First-principles data

DFT-PBE gives B2 CoAl in Pm-3m (at 12 GPa) an average volume per atom of 10.9 Å^3/atom.

DFT-PBEsol gives trigonal ordered In0.5Al0.5P0.5Sb0.5 in P3m1, trigonal (in the unit cell of GaAlPSb) a density of states within about 0.2 eV of the Fermi energy of 0.157 states/eV per atom and a Fermi velocity averaged over the Fermi surface of 3.355 10⁵ m/s.

SCAN predicts that B2 NiGa (in the unit cell of NiAl) has a net magnetization of 0.00 Bohr magnetons per atom.

PBE+D3(BJ) predicts that wurtzite copper monochloride has an average volume per atom of 19.1 Å^3/atom. Experiment gives it a volume of 21.25 Å³/atom (diffraction).

PW91 gives hexagonal Ti2AlN in P63/mmc, hexagonal a density of states within about 0.2 eV of the Fermi energy of 0.468 states/eV per atom.

DFT-PBEsol predicts that rock-salt ZrN in Fm-3m (at 10 GPa) has an average volume per atom of 11.4 Å^3/atom. Measurements on ZrN (Fm-3m) at ambient pressure find a volume of 11.99 Å³/atom (diffraction).

hybrid DFT (HSE06) gives antifluorite dilithium telluride (uniaxially strained by +2.4% along [111]) a calculated VBM–CBM gap of 3.71 eV.

DFT-PBE gives cubic barium metastannate (at 10 gigapascals) (remark: without LO-TO splitting) a highest phonon wavenumber at q = 0 (without LO–TO splitting) of 666 cm^-1. Experimentally, BaSnO3 (cubic perovskite, Pm-3m) has a highest zone-centre phonon of 723 cm⁻¹ (single crystal, LO3 mode, flux-grown, far-IR spectroscopy).